Task: estimate the vdW-DF3-opt2 result for layered perovskite Sr2RuO4 (space group I4/mmm).
Answer: theoretical electronic band gap 0.00 eV

Measurements on Cs2NaFeCl6 (Fm-3m) find a band gap of 2.48 eV (cubic ordered double perovskite, single crystal, 90 K, optical absorption).
Task: estimate the CAM-B3LYP result for cubic Cs2NaFeCl6 (on the r2SCAN+U+rVV10 structure).
Answer: theoretical electronic band gap 6.10 eV

Measurements on CsCuS6 (P-1) find a band gap of 2.2 eV.
Q: What does LAK give for triclinic cesium copper sulfide CsCuS6 (space group P-1) (on the r2SCAN+rVV10 structure)?
A: The theoretical electronic band gap is 1.09 eV.

Experimentally, Cs2MgGe3Se8 (P212121) has a band gap of 2.04 eV (orthorhombic).
Q: What does r2SCAN0 give for orthorhombic Cs2MgGe3Se8 (space group P212121)?
A: The theoretical electronic band gap is 3.55 eV.

Experimentally, CdSiAs2 (I-42d) has a band gap of 1.55 eV (chalcopyrite, at Γ).
Q: What does r2SCAN0 give for chalcopyrite CdSiAs2 (space group I-42d) (on the r2SCAN structure)?
A: The theoretical electronic band gap is 2.29 eV.

In the lab, SrCu2O2 (I41/amd) shows a band gap of 3.3 eV.
Task: estimate the PBE result for tetragonal strontium copper oxide SrCu2O2 (space group I41/amd).
Answer: theoretical electronic band gap 1.81 eV

Experiment gives Ni3TeO6 (R3) an optical gap of 2.6 eV (roughly, the onset of strong interband transitions, at 4.2 and 300 K, from optical transmittance, on a single crystal).
Task: estimate the G₀W₀@r2SCAN with spin-orbit coupling result for rhombohedral Ni3TeO6 (space group R3) (on the r2SCAN+U structure).
Answer: theoretical electronic band gap 2.74 eV

Experimentally, LiGaTe2 (I-42d) has a band gap of 2.41 eV.
Q: What does HSE06 give for chalcopyrite LiGaTe2?
A: The theoretical electronic band gap is 2.52 eV.

As measured, YbTe (Fm-3m) has a band gap of 1.8 eV (rock salt).
Q: What does HSEsol give for rocksalt YbTe?
A: The theoretical electronic band gap is 1.11 eV.

Q: What does an optimally tuned hybrid with spin-orbit coupling give for Li2ZnGe (space group F-43m) (on the r2SCAN structure)?
A: The theoretical electronic band gap is 0.18 eV.

When ThOTe (P4/nmm) is measured, the optical gap is 1.45 eV (at an unstated temperature, by optical absorption, on a single crystal).
Q: What does r2SCANh give for tetragonal ThOTe (space group P4/nmm) (remark: it relaxed far from the starting structure)?
A: The theoretical electronic band gap is 1.59 eV.

Task: estimate the PBE0 result for monoclinic Ba2ZnSi2O7 (space group C2/c).
Answer: theoretical electronic band gap 6.63 eV

Q: What does PBEsol give for orthorhombic lanthanum zirconium sulfide La2ZrS5 (space group Pnma)?
A: The theoretical electronic band gap is 0.98 eV.

Experimentally, ZnSc2S4 (Fd-3m) has a band gap of 2.1 eV (powder, 300 K, optical).
Q: What does HLE17 give for cubic zinc scandium sulfide ZnSc2S4 (space group Fd-3m) (on the r2SCAN structure)?
A: The theoretical electronic band gap is 1.23 eV.

Q: What does optB86b-vdW give for CsNO3-II?
A: The theoretical electronic band gap is 3.37 eV.

Experiment gives Cu2ZnGeSe4 (I-4) a band gap of 1.38 eV (powder, diffuse reflectance).
Task: estimate the revPBE result for stannite Cu2ZnGeSe4.
Answer: theoretical electronic band gap 0.00 eV

In experiments on Cu2MgSiS4 (Pmn21), the band gap is 3.2 eV (powder, UV/Vis/NIR diffuse reflectance).
Q: What does r2SCAN0 give for wurtz-stannite Cu2MgSiS4 (on the r2SCAN structure)?
A: The theoretical electronic band gap is 4.06 eV.

Experimentally, MnS2 (Pa-3) has a band gap of 2.0 eV (approximate value quoted from Zhou et al.).
Task: estimate the PBE+D3 result for hauerite (MnS2) (space group Pa-3).
Answer: theoretical electronic band gap 0.00 eV

Q: What does RPBE give for CsCl-type NH4Cl (space group P-43m)?
A: The theoretical electronic band gap is 4.70 eV.

In the lab, Cs2Hg6S7 (P42nm) shows a band gap of 1.63 eV (single crystal, direct, undoped).
Q: What does HISS give for tetragonal cesium mercury sulfide Cs2Hg6S7 (space group P42nm) (on the r2SCAN+rVV10 structure)?
A: The theoretical electronic band gap is 1.91 eV.

As measured, K3Ta2AsS11 (Cc) has an optical gap of 2.21 eV (powder, electronic absorption spectroscopy).
Task: estimate the HLE17 result for monoclinic K3Ta2AsS11 (space group Cc) (on the r2SCAN structure).
Answer: theoretical electronic band gap 2.23 eV

In the lab, Cu3VS4 (P-43m) shows a band gap of 1.55 eV (powder, optical spectroscopy).
Q: What does B3LYP give for sulvanite Cu3VS4 (space group P-43m) (on the r2SCAN structure)?
A: The theoretical electronic band gap is 2.41 eV.

Q: What does HSEsol give for Cs2Hg3I8 (space group Cm)?
A: The theoretical electronic band gap is 2.67 eV.

Task: estimate the HISS result for ErBiW2O9 (space group Pnma) (on the r2SCAN structure) (remark: 4f levels left out).
Answer: theoretical electronic band gap 4.79 eV